Simulation summary

With PBEsol, we obtain for orthorhombic WSnO$_{4}$ ((001) in-plane biaxial strain of +0.5%) an atomic volume of 13.7 Å^3/atom. As measured, unstrained WSnO4 (Pnna) has a volume of 13.65 Å³/atom (diffraction).
With HISS, we obtain for InGa$_{3}$As$_{4}$ (Pmm2, #25) (+1% equibiaxial strain in (010), other strain components zero) a calculated minimum vertical band gap of 1.281 eV, an E$_{strain}$ of 2.676 meV atom⁻¹ and an average in-plane stress (tensile positive) of 1.768 GPa. When In0.25Ga0.75As (alloy, F-43m) is measured, the band gap is 1.18 eV (film, strained on GaAs, optical measurement).
Calculations on CaSnPbTe$_{3}$ (Imm2, #44) with PBEsol yield an electron effective mass m* of 0.13 m_0.
Calculations on AgGaP$_{2}$Se$_{2}$S$_{4}$ (P1, #1) with PET-OMat-S+D3(BJ) (machine-learned potential) yield an atomic volume of 21.3 Å^3/atom.
Calculations on BeZn$_{4}$SeTe$_{4}$ (Imm2, #44) ((001) in-plane biaxial strain of +1.5%) with PBEsol yield a low-frequency dielectric constant of 11.3.
With PBEsol, we obtain for KSbSe$_{2}$ (C2/c, #15) (remark: doubtful) a low-frequency dielectric constant of 17.0.
With HSE06, we obtain for NaCdP (P4/nmm, #129) a density of 4.144 g/cc, an average nearest-neighbor distance ⟨d$_{NN}$⟩ of 2.769 Å, a lattice constant a of 4.341 Å, a lattice constant c of 7.076 Å and an average distance from the Cd site to its 4 nearest neighbors of 2.705 Å.
Calculations on SrHgSi (P6$_{3}$/mmc, #194) (under uniaxial strain of +1.6% in the [0001] direction) with r²SCAN yield an atomic volume of 26.5 Å^3/atom.
Calculations on Cu$_{2}$GaScS$_{4}$ (I-42m, #121) (in the Cu$_{2}$GaAlS$_{4}$ lattice) with PBEsol (remark: doubtful) yield an average electronic part of the relative permittivity of 8.637 and a directionally averaged long-wavelength refractive index of 2.939.
Calculations on LiCa$_{2}$AgI$_{6}$ (R3, #146) with r2SCAN+D4 yield a wavenumber of the lowest-lying optical phonon at the Brillouin zone centre (negative if imaginary) of 36.81 cm⁻¹, an average electronic part of the relative permittivity of 3.994, a directionally averaged long-wavelength refractive index of 1.998 and a refractive index difference n$_{e}$ − n$_{o}$ of 0.006.
With PBEsol, we obtain for Ba6SnPb2Ge3 (C2) a longitudinal sound speed in the polycrystalline material of 2.958 km/s, a transverse wave speed c$_{T}$ in a polycrystalline solid of 1.655 km/s and a θ$_{D}$ from elastic constants of 166.7 K.
With vdW-DF-C09, we obtain for Cs$_{2}$MgIBr$_{3}$ (Immm, #71) an enthalpy of formation of -2.01 eV/atom.
Calculations on Zr$_{3}$InN (Pm-3m, #221) with PET-OMat-S (machine-learned potential) yield a compression modulus of 135 GPa.
Calculations on Sc$_{2}$Se$_{2}$Te (Immm, #71) with LDA (remark: doubtful: the gap is so narrow that the bands may be inverted) yield an electron effective mass m* of 0.38 m_0.
Calculations on Hf$_{4}$SnPN$_{2}$ (P-6m2, #187) with vdW-DF3-opt1 yield an enthalpy of formation of -1.39 eV/atom.
Calculations on hexagonal calcium hydride (unrelaxed symmetry: Cmcm) with LDA yield an energy per atom referenced to the Pnma structure of 37.56 meV atom⁻¹.